First-principles data

formula; space group; case; method; average volume per atom [A^3/atom]; experimental value
NbSiCSn; Pmm2; -; vdW-DF-cx; 17.0; -
Co2OS; R-3m; spins ferromagnetic; DFT (PBEsol); 10.1; -
PdNiGeSi; Pmn21; ε_biax = +1.5% in the (001) plane; DFT (PBE); 14.7; -
AgGaSeTe; Cm; uniaxial strain ε = -1.6% along [001]; DFT (PBEsol); 22.0; -
Sc2GeSb2S7; P-3m1; -; DFT-LDA; 21.0; -
MgZnO2; P3m1; -; DFT-LDA; 11.6; -
Ge5Si; P3m1; -; DFT (PBE); 23.4; -
WMoGeSi3; Amm2; -; WC; 13.8; -
PdPt2Ni; Pmmm; -3.6% uniaxial strain along [010]; PET-OMat-S (machine-learned potential); 14.3; -
HfTiI8; C2; -; PBE+D3(BJ); 37.6; -
TaNbMo4P6; Cm; -; r2SCAN meta-GGA; 14.9; -
RbKH4N2; Pm; uniaxial strain ε = -1.5% along [100]; r2SCAN meta-GGA; 14.1; -
In3AlP2As2; R3m; uniaxial strain ε = -1.5% along [1-100]; DFT (PBE); 26.3; -
NbCoPtSi3; Pmc21; -; DFT (PBE); 14.6; -
SrMgVO4; I4mm; pressurized to 15 GPa; DFT (PBE); 11.2; -
NaLaVO4; I4mm; -; SevenNet-l3i5 (machine-learned potential); 13.1; -
Ho3Ni6Ga2; Im-3m; -; DFT (PBE); 15.8; -
TaTi3Si4; Pmmm; -; PET-OMAD-S (machine-learned potential); 14.6; -
Sc2Au2O3Se3; C2; uniaxial strain ε = -1% along [100]; PET-OMAD-S+D3(BJ) (machine-learned potential); 16.7; -
CSi4; R-3m; -; GFN1-xTB (tight binding); 17.5; -
CoNi2Cu; R3m; uniaxial strain ε = +2.4% along [11-20]; PET-OMat-S (machine-learned potential); 11.1; -
Cs2AgGaCl6; P-3m1; uniaxial strain ε = +2.4% along [0001]; SevenNet-l3i5+D3(BJ) (machine-learned potential); 29.6; -
Cd6Se5Te; R3; uniaxial strain ε = -2% along [0001]; DFT-LDA; 28.0; -
face-centered cubic gold; -; -; optB88-vdW; 18.0; volume = 16.88 Å³/atom (293 K, diffraction)